Computed values

With PBEsol+D3(BJ), we obtain for ZnCdMg$_{2}$Se$_{4}$ (No. 160) an E$_{f}$ of -0.9 eV atom⁻¹.
Calculations on AlMo$_{2}$WC$_{2}$ (No. 194) with SevenNet-0 (machine-learned potential) yield an E$_{f}$ of -0.1 eV atom⁻¹.
With PET-MAD-S 1.6 (machine-learned potential), we obtain for AuNbZr$_{2}$ (No. 123) an E$_{f}$ of -0.3 eV atom⁻¹.
Calculations on ScLa (P-3m1) with PET-OMAD-S (machine-learned potential) yield an E$_{f}$ of 0.1 eV atom⁻¹.
With LDA+SOC, we obtain for Al$_{4}$InBSb$_{6}$ (No. 156) (remark: doubtful: it includes the strain energy of another functional's geometry) an E$_{f}$ of 0.1 eV atom⁻¹.
Measurements on ZnLa (Pm-3m) find a formation enthalpy of -0.3109 eV/atom (powder, 298 K, solution calorimetry in liquid tin). Calculations on ZnLa (No. 74) with HSE06 (remark: doubtful: it includes the strain energy of another functional's geometry) yield an E$_{f}$ of -0.3 eV atom⁻¹.
Calculations on ZrTaMo2 (Fm-3m) with RPA@r2SCAN yield an E$_{f}$ of 0.0 eV atom⁻¹.
Calculations on GaIn$_{3}$ (No. 221) with PBEsol yield an E$_{f}$ of 0.0 eV atom⁻¹.
Calculations on CaAg2Se2 (I4/mmm) with PBEsol yield an E$_{f}$ of -0.7 eV atom⁻¹.
Calculations on LiCuPt$_{2}$ (No. 47) with WC yield an E$_{f}$ of -0.3 eV atom⁻¹.
Calculations on SnAlMg$_{4}$ (No. 123) with PET-OMAD-S (machine-learned potential) yield an E$_{f}$ of 0.0 eV atom⁻¹.
Calculations on ScAgSe$_{2}$ (No. 122) with MS2 (remark: doubtful: it includes the strain energy of another functional's geometry) yield an E$_{f}$ of -1.0 eV atom⁻¹.
Calculations on ZrHf$_{2}$S$_{4}$Se$_{2}$ (No. 8) with r2SCAN+D3(BJ) yield an E$_{f}$ of -1.8 eV atom⁻¹.
With AM05, we obtain for BiScKCsTe$_{4}$ (No. 10) an E$_{f}$ of -0.9 eV atom⁻¹.
With rVV10, we obtain for CuAgS2C2O6F6 (R3) an E$_{f}$ of -1.2 eV atom⁻¹.
Calculations on ZnCuSi (F-43m) with SevenNet-l3i5 (machine-learned potential) yield an E$_{f}$ of 0.1 eV atom⁻¹.